Simulation summary

PBEsol run on C₂TiV₂ (space group Immm) finished: calculated band gap = 0.00 eV
HSE06 run on Ba2AuSb (space group Fm-3m), (110) surface, 11.5 Å film finished: calculated band gap = 0.79 eV
HSE06 run on La3SnSb2 (space group Immm), (100) surface, 9.0 Å film (remark: doubtful) finished: calculated band gap = 0.22 eV
PBEsol run on (101)-oriented B₂Fe₃ surface (space group P4/mbm), 6.3 Å thick finished: calculated band gap = 0.00 eV
HSE06 run on CsTaP2O8 (space group C2/m) finished: calculated band gap = 5.04 eV
HSE06 run on (110)-oriented Sn₄Sr surface (space group Cmcm), 4.6 Å thick finished: calculated band gap = 0.00 eV; vs measured: bulk Sn4Sr (Cmcm): band gap 0 eV (a metal, no gap)
HSE06 run on (001)-oriented Ag₄As₂Ba surface (space group P4₂/mnm), 8.6 Å thick finished: calculated band gap = 0.00 eV
HSE06 run on (100)-oriented ClIRb surface (space group P1̄), 13.7 Å thick finished: calculated band gap = 2.96 eV
r²SCAN run on Hf₂NZn, (112̄0) surface slab, around 10 Å in thickness, indices relative to the ordered structure's axes finished: calculated band gap = 0.00 eV
HSE06 run on Po (space group Pm-3m), (311) surface, 6.0 Å film (remark: doubtful) finished: calculated band gap = 0.23 eV; vs measured: bulk Po (Pm-3m): band gap 0 eV (metallic, no gap)
HSE06 run on K2TlVSe4 (space group I-42m) finished: calculated band gap = 2.24 eV
LDA run on Ca₂I₆Mn (space group R3̄) finished: calculated band gap = 1.53 eV
PBEsol run on (101̄0)-oriented IrLa₃Ni₂Zn₃ surface (space group P6̄2m), 6.2 Å thick finished: calculated band gap = 0.00 eV
r²SCAN run on Fe3RhPd2 (space group Cmmm) finished: calculated band gap = 0.00 eV
PBEsol run on Mg2Si (space group P4/nmm), (100) surface, 6.2 Å film finished: calculated band gap = 0.00 eV; vs measured: bulk Mg2Si (Fm-3m): band gap 0.77 eV (extrapolated to 0 K)
r²SCAN run on La2NiTiO6 (space group R-3), (11-20) surface, 11.1 Å film (remark: not the ground state) finished: calculated band gap = 1.96 eV
HSE03 run on FeGeNb (space group Pnma) finished: calculated band gap = 0.00 eV
vdW-DF3-opt1 run on (101̄0)-oriented OSc₂Zr surface (space group P6₃/mmc), 10.9 Å thick finished: calculated band gap = 0.00 eV
PBEsol run on (101̄1)-oriented Nb₆Ru₇ surface (space group R3̄m), 13.1 Å thick finished: calculated band gap = 0.00 eV
SOGGA run on Cr₂K₂O₈Sr (space group R3̄m) finished: calculated band gap = 2.75 eV
HSE06 run on AuCuLa₂, (110) surface slab, thickness ≈ 8 Å, indices referred to the ordered cell, Hg substituted for the outermost Au finished: calculated band gap = 0.00 eV
evGW0@PBEsol run on AlBiCsH (space group P3m1) finished: calculated band gap = 1.24 eV
HISS run on Sc2Te3 (space group R-3), (11-20) surface, 10.6 Å film finished: calculated band gap = 1.60 eV
r²SCAN run on (100)-oriented Ag₈Al surface (space group I4/mmm), 12.8 Å thick finished: calculated band gap = 0.00 eV
HSEsol+SOC run on (110)-oriented Co₂MgZr surface (space group Fm3̄m), 8.6 Å thick finished: calculated band gap = 0.00 eV
HSE06 run on (010)-oriented Cd₂HgMg₂S₅ surface (space group Cm), 8.2 Å thick finished: calculated band gap = 2.99 eV
r²SCAN run on (112̄0)-oriented InNi₂PdSb surface (space group P3m1), 4.2 Å thick finished: calculated band gap = 0.00 eV
r²SCAN run on (101)-oriented Ru₄VZr₅ surface (space group P4/mmm), 12.7 Å thick finished: calculated band gap = 0.00 eV
mBJ run on CaMgGe (space group P4/nmm) finished: calculated band gap = 0.30 eV
HSE06 run on Cu₂S₅Sr₂U (space group C2/m) finished: calculated band gap = 1.51 eV
HSE12s run on (010)-oriented Fe₆Ni₅Pd surface (space group Cmmm), 15.9 Å thick finished: calculated band gap = 0.00 eV
EV93 run on SrO2 (space group Cmcm), (100) surface, 5.2 Å film finished: calculated band gap = 1.82 eV